Task: estimate the DFT-PBEsol result for Mg2Ge2PSb3 in C2.
Answer: atomic volume 28.5 Å³ per atom

Q: What does PET-OMAD-S (machine-learned potential) give for La2ScInO6 in P21/c?
A: The atomic volume is 13.8 Å³ per atom.

Task: estimate the BEEF-vdW result for CuSnSb2 in I-42d (under an applied pressure of 1.5 GPa).
Answer: near-Fermi-level density of states (DOS, window half-width ≈ 0.2 eV) 0.546 states/eV per atom

Q: What does DFT (r2SCAN) give for diantimony tritelluride (Sb2Te3) in R-3c (-2% strain applied along the [1-100] axis)?
A: The E_strain is -16.50 meV per atom and the tension-positive uniaxial stress is 0.241 GPa.

Q: What does RPA@r²SCAN give for InSbS2 in R3m?
A: The formation energy from the elements is -0.34 eV atom⁻¹.

Task: estimate the PET-OMat-S (machine-learned potential) result for Ti3NbCu2 in P4/mmm (+2.4% (100) biaxial strain).
Answer: atomic volume 15.6 Å³ per atom

Q: What does DFT (r2SCAN) give for In4B3P3As4 in R3m (under an applied pressure of 4.5 GPa)?
A: The near-Fermi-level density of states (DOS, window half-width ≈ 0.4 eV) is 0.079 states/eV per atom.

Task: estimate the hybrid DFT (HSE06) result for Hf8FeCoZn2 in I4/mmm (remark: doubtful).
Answer: formation energy from the elements -0.15 eV atom⁻¹

Q: What does MACE-MPA-0 (machine-learned potential) give for Y3Ni2Au3 in P-62m (remark: without LO-TO splitting)?
A: The ω_max(Γ) is 148 cm⁻¹.

Q: What does hybrid DFT (HSE06) give for polar orthorhombic hafnium(IV) oxide in Pca21?
A: The me* is 1.74 m₀.

Task: estimate the DFT (r2SCAN) result for PtCo5Al6 in Cmmm (under an applied pressure of 4 GPa).
Answer: magnetic moment per atom 0.19 μ_B/atom

Q: What does DFT (r2SCAN) give for HfZrPt12In2 in I4/mmm?
A: The near-Fermi-level density of states (DOS, window half-width ≈ 0.4 eV) is 0.466 states/eV per atom.

Task: estimate the DFT (LDA) result for C20H20F6O4PS12 in P-1 (at 1 GPa).
Answer: near-Fermi-level density of states (DOS, window half-width ≈ 0.4 eV) 0.064 states/eV per atom

Q: What does PET-OMat-S (machine-learned potential) give for Hf5CoZn4 in P4/mmm?
A: The atomic volume is 17.5 Å³ per atom.

Q: What does optB88-vdW give for WMo2CrC4 in Imm2 (ordered Imm2 structure with 67% unlike-atom pairs) (remark: doubtful: it includes the strain energy of another functional's geometry)?
A: The formation energy from the elements is -0.18 eV atom⁻¹.

Task: estimate the DFT (r2SCAN) result for TaCo3 in I4/mmm.
Answer: atomic volume 11.7 Å³ per atom
As measured, TaCo3 (Pm-3m) has a volume of 12.36 Å³/atom (diffraction).

Task: estimate the SCAN result for Y2Pt4ZnGa3 in P-4m2.
Answer: near-Fermi-level density of states (DOS, window half-width ≈ 0.2 eV) 0.391 states/eV per atom

Q: What does vdW-DF2 give for Zr3Ni4Zn2 in C2/m?
A: The near-Fermi-level density of states (DOS, window half-width ≈ 0.2 eV) is 0.697 states/eV per atom.

Q: What does r²SCAN+rVV10 give for Zr2WS2Se4 in P3m1?
A: The near-Fermi-level density of states (DOS, window half-width ≈ 0.2 eV) is 0.234 states/eV per atom.

Q: What does hybrid DFT (HSE06) give for Mg2CdZnS4 in P3m1 (-1.2% (0001) biaxial strain)?
A: The calculated energy gap is 3.00 eV.

Task: estimate the DFT (r2SCAN) result for In2PAs in P-3m1.
Answer: atomic volume 22.2 Å³ per atom

Q: What does PET-MAD-S 1.6 (machine-learned potential) give for HfSiS in P4/nmm?
A: The Hill shear modulus is 90.10 GPa, the Hill Young's modulus EH is 221.3 GPa, the elastic tensor component C11 is 247.9 GPa, the elastic tensor component C12 is 89.91 GPa, the elastic tensor component C13 is 84.02 GPa and the elastic tensor component C33 is 212.4 GPa.

Q: What does MACE-MPA-0 (machine-learned potential) give for Au2ScInS4 in P2221?
A: The atomic volume is 25.5 Å³ per atom.

Task: estimate the DFT-PBEsol result for Pb3Sn2ZnS6 in C2/m.
Answer: bulk modulus B0 49 GPa

Task: estimate the MACE-MPA-0 (machine-learned potential) result for Ge2SeTe in R3m (ordered R3m structure with 55% unlike-atom pairs) (remark: doubtful: it includes the strain energy of another functional's geometry).
Answer: total energy minus that of the R3m configuration in which 40% of pairs are unlike -12.77 meV per atom

Task: estimate the LDA (VWN) result for NdSCl in P4/nmm.
Answer: largest on-site spin moment 3.083 μB

Task: estimate the DFT-PBEsol result for Zr4Ru2NiGa in R-3m (+0.8% uniaxial strain along [0001]).
Answer: atomic volume 17.1 Å³ per atom

Task: estimate the DFT (LDA) result for Ni3In2 in P-3m1.
Answer: near-Fermi-level density of states (DOS, window half-width ≈ 0.2 eV) 0.820 states/eV per atom

Q: What does TM give for IrSb in Fm-3m?
A: The near-Fermi-level density of states (DOS, window half-width ≈ 0.2 eV) is 0.542 states/eV per atom, the average Fermi velocity is 7.554 10⁵ m/s and the relative energy E_rel (reference: P63/mmc structure) is 405.9 meV per atom.

Q: What does r²SCAN+D3(BJ)-ATM give for Y3ScO6 in R3?
A: The atomic volume is 13.7 Å³ per atom.

Task: estimate the PET-OMat-S (machine-learned potential) result for LaRhNiSnSb in P4/nmm (-2% biaxial strain in the (100) plane).
Answer: atomic volume 20.5 Å³ per atom

Q: What does hybrid DFT (HSE06) give for ZrIr7 in Fm-3m?
A: The near-Fermi-level density of states (DOS, window half-width ≈ 0.2 eV) is 0.440 states/eV per atom.